| formula | symmetry | case | functional | remark | result | experimental value |
|---|---|---|---|---|---|---|
| hexagonal Ir-Rh-Co compound IrRh$_{2}$Co$_{9}$ | P$\bar{6}$2m | (0001) in-plane biaxial strain of +1.5% | PBE | - | volume 12.2 Å3/atom | - |
| orthorhombic titanium tungsten molybdenum silicide (Ti$_{2}$WMoSi$_{4}$) | Pmm2 | - | MACE-MPA-0 (machine-learned potential) | doubtful: it relaxed to a cell whose proportions differ from the given one's by over 8%; without LO-TO splitting | top zone-centre optical mode 340 cm^-1 | - |
| CoCr2O4 | F-43m | - | r²SCAN | - | volume 10.4 Å3/atom | CoCr2O4 (Fd-3m): volume 10.34 Å³/atom (diffraction) |
| pyrite-type ruthenium disulfide | Pa$\bar{3}$ | (001) in-plane biaxial strain of -0.75% | PET-OMat-S (machine-learned potential) | - | E(ε) − E(0) 2.274 meV/atom; mean in-plane normal stress in the tension-positive convention -3.264 GPa | - |
| orthorhombic SnGeO$_{4}$ | Cmmm | - | PBE | - | calculated band gap 0.71 eV | - |
| tetragonal Ni-Al compound NiAl$_{2}$ | I4/mmm | (001) in-plane biaxial strain of -1% | PBEsol | - | volume 13.1 Å3/atom | - |
| rhombohedral Mn-Co-Ni compound MnCoNi$_{6}$ | R$\bar{3}$m | - | PET-OMat-S (machine-learned potential) | - | frequency of the lowest Γ-point optical mode (negative values denote imaginary frequencies) 85.93 cm^-1 | - |
| monoclinic Si$_{6}$C$_{5}$Ge | Cm | (001) in-plane biaxial strain of -1.2% | PET-OMAD-S (machine-learned potential) | - | volume 11.5 Å3/atom | - |
| tetragonal sodium silver oxide (NaAgO) | I4/mmm | starting from the I$\bar{4}$m2 structure | revPBE+D3(BJ) | - | calculated band gap 1.43 eV | - |
| Zn6P3As | R-3m | - | PET-OMat-S (machine-learned potential) | without LO-TO splitting | top zone-centre optical mode 288 cm^-1 | - |
| Li2AgAl | Fm-3m | on the lattice of Li2AgSn | PBE | - | density of states within about 0.2 eV of the Fermi energy 0.316 states/eV per atom; average Fermi velocity 10.24 10⁵ m/s | - |
| fluorite-type nickel disilicide | - | -3% uniaxial deformation along [001], cell otherwise fixed | PBEsol | without LO-TO splitting | top zone-centre optical mode 375 cm^-1 | - |
| orthorhombic zirconium niobium titanium oxide (ZrNbTi$_{2}$O$_{8}$) | C222 | (010) plane strained biaxially by +2.4%, remaining dimensions unchanged | PBE | - | magnetic moment 0.06 μB per atom | - |
| trigonal Re$_{4}$S$_{5}$Se$_{3}$ | P3m1 | - | PBE+D3(BJ) | - | density of states within about 0.4 eV of the Fermi energy 0.745 states/eV per atom | - |
| Mg3Hg | Pm-3m | on the lattice of Mg3In | PBE | - | calculated band gap 0.00 eV | unstrained Mg3Hg (hP8 (Na3As), P63/mmc): band gap 0 eV (a metal, no gap) |
| MoSi2-type Ni$_{2}$Ta | - | (100) in-plane biaxial strain of +2.25% | EAM (force field) | - | frequency of the lowest Γ-point optical mode (negative values denote imaginary frequencies) 156.3 cm^-1 | - |